Task: estimate the GW (G0W0@r2SCAN) result for Sn₂Ge₃SeTe₄ in Imm2 (remark: doubtful: the gap is so narrow that the bands may be crossed or inverted).
Answer: calculated VBM–CBM gap 0.1 eV

Q: What does HSE06 give for Mn₄Rh₄BiSb₃ in P-43m?
A: The calculated VBM–CBM gap is 0.0 eV.

Task: estimate the PBEsol result for Sr₃CdIn₆O₁₂Te in R3m (remark: doubtful).
Answer: direction-averaged hole mass m_h (harmonic mean) 7.947 m0

Task: estimate the HSE06 result for HfNbSi₂O₇ in C2.
Answer: calculated VBM–CBM gap 0.0 eV

Q: What does AM05 give for Nb₂MoNi in P4/mmm?
A: The electronic DOS in a window of about ±0.2 eV centered on the Fermi energy is 0.980 states/eV per atom and the average v_F is 3.166 10⁵ m/s.

Q: What does HLE16 give for K2SnCl2I4 in C2/m (remark: doubtful)?
A: The direction-averaged hole mass m_h (harmonic mean) is 1.407 m0.

Q: What does r2SCAN+rVV10 give for MoFeCoPb in F-43m?
A: The net spin moment is 0.8 μB/atom.

Q: What does r2SCAN give for TiIrZnAl in F-43m?
A: The unit-cell parameter a is 6.120 angstrom, the theoretical density is 9.635 g/cm³ and the average nearest-neighbor distance is 2.650 angstrom.

Q: What does HSE06 give for Ca₃SiO in Imma?
A: The calculated VBM–CBM gap is 0.6 eV.
When it is measured, the band gap is 0.87 eV (powder, diffuse reflectance).

Q: What does HSE06 give for LaCuSe₂ in Pmma?
A: The calculated VBM–CBM gap is 0.8 eV.

Q: What does MACE-MPA-0 (machine-learned potential) give for YbNi₂Si₂ in I4/mmm (+1.5% biaxial strain in the (100) plane, other dimensions held) (remark: without LO-TO splitting)?
A: The maximum zone-center phonon frequency (no LO-TO splitting) is 328 cm^-1.

Task: estimate the MN12-SX result for HfPtS₄ in P-3m1 (on the lattice of HfZrS4).
Answer: calculated smallest valence-to-conduction band gap at the same k-point 2.349 eV

Q: What does PBEsol give for Pd₂CuSn₄ in R-3m (remark: without LO-TO splitting)?
A: The maximum zone-center phonon frequency (no LO-TO splitting) is 223 cm^-1.

Task: estimate the PBEsol result for Cs₂SbOF₅ in I4mm (remark: without LO-TO splitting).
Answer: maximum zone-center phonon frequency (no LO-TO splitting) 769 cm^-1

Q: What does PBEsol give for Sr₄N₂HCl in R-3m?
A: The electron band mass is 0.82 m0.

Task: estimate the HSEsol result for NiB2 in P63/mmc.
Answer: calculated VBM–CBM gap 0.0 eV